DFT results

crystal; symmetry; case; observed; functional; remark; result
SrYAuS3; Cmcm, #63; -; -; SCAN; doubtful: it includes the strain energy of another functional's geometry; ΔHf -1.8 eV per atom
ordered Sc0.75In0.25N; Pm-3m, #221; -; -; PET-OMat-S (machine-learned potential); -; volume 12 Å^3/atom
ZrVCo; Imma, #74; -; -; DFT (PBEsol); -; "shear sound speed (polycrystalline) 2.803 km s⁻¹; elastic Debye temperature θD 384.3 K"
TiAg2Al3; Pm; -; -; DFT (r2SCAN); -; "λe-ph 0.285; mean free path of electrons at 300 K 10.78 nm"
PbSn3S4; Cmmm; -; -; LAK; -; calculated electronic band gap 0.2 eV
YFI2; P6_3/mmc, #194; -; -; HSE06+D3; -; "D_calc 5.238 g/cm^3; avg. NN distance rNN 2.769 Å; length of lattice vector a 4.074 Å; c-axis lattice parameter 15.95 Å; average distance from the I site to its 6 nearest neighbors 3.185 Å"
BaNi2P4; Immm, #71; -; -; DFT (PBEsol); -; volume 17 Å^3/atom
MgSiO3; Ibam, #72; +3.38% shear strain between [001] and [010]; unstrained MgSiO3 (enstatite): refractive index 1.65 (approximate average index); G0W0+BSE; -; "Eb^exc of the direct-exciton ground state 1.140 eV; optical gap (lowest bright exciton) 6.696 eV; refractive index at 589 nm including excitonic effects 1.529"
LiSe2; P2_1/c, #14; -; -; DFT (PBEsol); doubtful: the gap is so narrow that the bands may be crossed or inverted; calculated minimum vertical band gap 0.142 eV
RhNiCu2; Pmm2, #25; -; -; optPBE-vdW; -; ΔHf 0.1 eV per atom
Ba4SrAu2S4O4; Immm, #71; -; -; DFT (r2SCAN); doubtful; mh* (harmonic average over directions) 0.812 m₀
NiAl2; P-3m1, #164; -; -; DFT (r2SCAN); -; "DOS near EF (about ±0.2 eV) 0.368 states/eV per atom; mean Fermi velocity ⟨vF⟩ 6.615 10⁵ m/s; Drude plasma energy ħω_p averaged over directions 6.377 eV; unscreened plasma energy in the basal plane 6.328 eV; Drude ħω_p (c-axis component) 6.474 eV; product of resistivity and electron mean free path, averaged over directions 9.727 10⁻¹⁶ Ω m²"
hexagonal Y2O3; P-3m1, #164; +5.4% shear strain between [0001] and [11-20]; unstrained Y2O3 (Ia-3): electronic permittivity 3.7 (from n squared), refractive index 1.92 (at 589 nm); r2SCAN+D3(BJ); -; "lowest Γ-point phonon frequency excluding acoustic modes (imaginary reported as negative) 140.9 1/cm; one-third of the trace of the high-frequency dielectric tensor 4.122; long-wavelength index of refraction (isotropic average) 2.030"
LiCu2BiS4; I-42m, #121; -1.5% biaxial strain in the (001) plane; -; hybrid DFT (HSE06); without LO-TO splitting; maximum zone-center phonon frequency (no LO-TO splitting) 402 1/cm
Rb3AuBr2; I4/mmm, #139; on the lattice of Rb3AuI2; -; AM05; -; calculated minimum vertical band gap 3.109 eV
IrNi5; Cmmm; -2.25% biaxial strain in the (010) plane, other dimensions held; -; r2SCAN+rVV10; -; "DOS near EF (about ±0.2 eV) 1.105 states/eV per atom; spin polarization ratio near the Fermi energy -65.70 %; largest local magnetic moment (spin contribution) 0.832 μ_B"
Mg2CdSnTe4; P2/m, #10; -; -; DFT (PBEsol); -; "shear modulus (VRH average) 26.18 GPa; Hill-averaged Young's modulus 66.95 GPa; maximum zone-centre phonon frequency ω_max of the modelled cell 212.1 1/cm; Poisson's ratio νH in the Hill approximation 0.279; vL (polycrystal) 3.781 km s⁻¹; shear sound speed (polycrystalline) 2.095 km s⁻¹"
Pd4AuIn; C2/m; at 3 GPa; -; DFT (r2SCAN); -; "length of lattice vector a 8.876 Å; lattice parameter b 3.915 Å; c-axis lattice parameter 5.731 Å; D_calc 12.96 g/cm^3; avg. NN distance rNN 2.795 Å; shortest In nearest-neighbour distance 2.791 Å"
3R-NbS2; -; +3% shear strain between [11-20] and [0001]; -; r2SCAN+D3(BJ); -; "avg. NN distance rNN 2.469 Å; shortest Nb nearest-neighbour distance 2.467 Å; longest Nb bond length in the first coordination shell 2.477 Å"
ordered In0.5Ga0.5P; Cmmm, #65; at 1.5 GPa; -; DFT (PBEsol); -; volume 23 Å^3/atom
delafossite AgAlO2; R-3m; -2.25% uniaxial strain along [1-100]; unstrained AgAlO2 (P63/mmc): volume 11.09 Å³/atom (diffraction); PET-OMAD-S (machine-learned potential); -; volume 11 Å^3/atom
MnP-type NiGe; -; +1.6% biaxial strain in the (010) plane; -; hybrid DFT (HSE06); "doubtful: the k-mesh, or the interpolation on it, may be too coarse; without LO-TO splitting"; maximum zone-center phonon frequency (no LO-TO splitting) 272 1/cm
Hf3VCN3; I4mm, #107; -; -; DFT (r2SCAN); not the ground state; "D_calc 11.65 g/cm^3; avg. NN distance rNN 2.220 Å; length of lattice vector a 4.513 Å; c-axis lattice parameter 8.960 Å; average distance from the V site to its 6 nearest neighbors 2.256 Å"
β-Li3N; P63/mmc; -; Li3N (P6/mmm): band gap 2.2 eV (300 K); hybrid DFT (HSE06); -; calculated electronic band gap 2.3 eV
ordered Mg0.75Cd0.25S0.25Se0.25Te0.5; Cm, #8; at 4 GPa; -; DFT (r2SCAN); -; "length of lattice vector a 8.549 Å; lattice parameter b 8.558 Å; c-axis lattice parameter 7.315 Å; D_calc 4.216 g/cm^3; avg. NN distance rNN 2.519 Å; shortest Mg nearest-neighbour distance 2.416 Å"
In2SbBi; P-4m2, #115; -; -; DFT (r2SCAN); -; volume 37 Å^3/atom
ordered Sn2.5Ge0.5C2; I-4m2, #119; -; -; hybrid DFT (HSE06); -; ΔHf 0.8 eV per atom
Ti4Al; I4/m; -; -; DFT (r2SCAN); -; ΔHf -0.2 eV per atom
LiTiPdIn; F-43m, #216; -; -; DFT-LDA; -; me* 1.78 m₀
AlPO4; P2/c, #13; -; AlPO4 (P3221): formation enthalpy -1734 kJ/mol (298.15 K, HF solution calorimetry of Juza et al.); DFT (PBEsol); -; ΔHf -2.5 eV per atom
RuAlCl6; R-3m; -1% uniaxial strain along [0001]; -; sX-LDA; not the ground state; largest local magnetic moment (spin contribution) 0.976 μ_B
Li2BaSbP; I4mm; on the lattice of Li2BaAsP; -; DFT (r2SCAN); -; "avg. NN distance rNN 2.693 Å; average distance from the Sb site to its 5 nearest neighbors 2.648 Å"